MgZnO2 [P4/mmm, No. 123], uniaxial [110] strain of -1.5%; DFT-PBEsol (remark: without LO-TO splitting); maximum zone-center phonon frequency (no LO-TO splitting): 491 cm^-1
bcc Fe [Im-3m, No. 229]; DFT (r2SCAN); volume per atom: 11.9 Å3/atom; vs observed: volume = 11.64 Å³/atom (10 K, diffraction)
Hg2ZnTe3 [Imm2], +1.5% biaxial strain in the (010) plane, other dimensions held; DFT (LDA); E(ε) − E(0): 4.713 meV atom⁻¹; mean in-plane normal stress in the tension-positive convention: 1.572 GPa
BaSrIn4P4 [P-3m1, No. 164]; DFT-PBE; volume per atom: 27.9 Å3/atom
ZnCl2 [Ibam]; PBE+D3(BJ); mass density: 2.912 g/cm3; mean nearest-neighbour (NN) spacing: 2.299 Å; a-axis lattice constant: 5.215 Å; c: 6.085 Å; Zn-site bond length averaged over the 4 nearest neighbours: 2.299 Å; vs observed: ZnCl2 (α, I-42d): density = 2.91 g/cm³
Ba2ZnH6 [I4/mmm, No. 139]; DFT-PBEsol; formation energy per atom: -0.43 eV/atom
Sn [Imma, No. 74], under biaxial strain of -4.5% in the (001) plane, other dimensions fixed; DFT-PBEsol (remark: doubtful); E(ε) − E(0): 59.22 meV atom⁻¹
Ba2AsVO6 [Amm2, No. 38]; DFT (r2SCAN) (remark: doubtful: it includes the strain energy of another functional's geometry); formation energy per atom: -2.45 eV/atom
YSc2AlN4 [Pm, No. 6]; PET-OMAD-S (machine-learned potential) (remark: without LO-TO splitting); maximum zone-center phonon frequency (no LO-TO splitting): 672 cm^-1
CoCuAl4 [P4/mmm]; WC (remark: doubtful: it includes the strain energy of another functional's geometry); formation energy per atom: -0.23 eV/atom
Ag2ZnSiH8 [P3m1, No. 156], in the Ag2ZnGeH8 lattice; DFT (r2SCAN); density of states within about 0.4 eV of the Fermi energy: 0.126 states/eV per atom
Co3ISn2N [R3m, No. 160]; DFT-PBEsol; mass density: 8.495 g/cm3; mean nearest-neighbour (NN) spacing: 2.112 Å; a-axis lattice constant: 5.455 Å; c: 12.63 Å; first-shell ⟨d⟩ at the Co site: 1.835 Å
Ag2HN [R3m, No. 160]; DFT (r2SCAN); volume per atom: 13.3 Å3/atom
NaCuO [I4/mmm, No. 139], ε = +3% along [100], all other strain components zero; DFT-PBE; mean nearest-neighbour (NN) spacing: 2.038 Å; smallest first-neighbour distance of oxygen: 1.859 Å; d_max from O to its first coordination shell: 1.860 Å
PbGe5C6 [P3m1, No. 156]; DFT-PBEsol; conduction-band effective mass: 0.39 m_e
WMo3Te8 [Pmm2, No. 25]; DFT (LDA); bulk modulus: 53 GPa
InAlAsSb [R3m, No. 160], shear strain of +4.5% between the [0001] and [11-20] directions; DFT-PBEsol (remark: doubtful); density of states within about 0.2 eV of the Fermi energy: 0.042 states/eV per atom
MgZnSn2O6 [Pm, No. 6]; HSE06@PBE; calculated band-gap energy: 2.07 eV
SnPtS4 [P2/m, No. 10]; DFT-PBE; calculated lowest direct band-gap energy E_dir: 1.114 eV
Sc3AuN [Pm-3m]; DFT (LDA); volume per atom: 15.9 Å3/atom
ThIr2Si2 [P4/nmm, No. 129], +1.5% isotropic strain within the (001) plane; SevenNet-0 (machine-learned potential); E(ε) − E(0): 3.925 meV atom⁻¹; mean in-plane normal stress in the tension-positive convention: 2.291 GPa
Hf2SnSiO8 [I-4m2, No. 119]; MACE-MPA-0 (machine-learned potential); elastic stiffness c44: 28.37 GPa; ν_VRH: 0.378; vL (polycrystal): 6.142 km s⁻¹; transverse acoustic velocity vT in polycrystalline form: 2.718 km s⁻¹; ΘD (elastic): 395.9 K
Hf2ZrCAs [R3m, No. 160]; DFT (r2SCAN); volume per atom: 17.8 Å3/atom
Y3ScIn2N6 [Pmmm, No. 47], +1% isotropic strain within the (001) plane; PET-OMAD-S (machine-learned potential); E(ε) − E(0): 2.893 meV atom⁻¹; mean in-plane normal stress in the tension-positive convention: 3.464 GPa
MgCaO2 [Pmn21, No. 31]; DFT-PBEsol; G_VRH: 38.35 GPa; aggregate Young's modulus Y (VRH): 102.2 GPa
B2 RbCl, under biaxial strain of +2.4% in the (110) plane, other dimensions fixed; DFT-PBEsol; mean nearest-neighbour (NN) spacing: 3.394 Å; smallest first-neighbour distance of rubidium: 3.394 Å; d_max from Rb to its first coordination shell: 3.448 Å
TiZr3O8 [I4/mmm, No. 139]; r2SCAN+rVV10; volume per atom: 10.5 Å3/atom
L11 NiCu, 4 GPa; r2SCAN+rVV10; density of states at the Fermi energy: 0.728 states/eV per atom; average Fermi velocity: 4.161 10⁵ m/s
Tm2Co17B3 [R-3m, No. 166]; DFT-PBE; formation energy per atom: -0.09 eV/atom
KO3Cl [Pnma, No. 62]; SevenNet-0 (machine-learned potential); volume per atom: 18.5 Å3/atom; vs observed: volume = 17.35 Å³/atom (296 K, diffraction)
Al2GaP3 [Cc, No. 9], +3% isotropic strain within the (001) plane; r2SCAN+D3(BJ); E(ε) − E(0): 22.13 meV atom⁻¹; mean in-plane normal stress in the tension-positive convention: 5.644 GPa
AlInN2 [R-3m]; DFT-PBE; mass density: 6.579 g/cm3; mean nearest-neighbour (NN) spacing: 2.158 Å; a-axis lattice constant: 3.103 Å; c: 15.42 Å; Al-site bond length averaged over the 6 nearest neighbours: 2.106 Å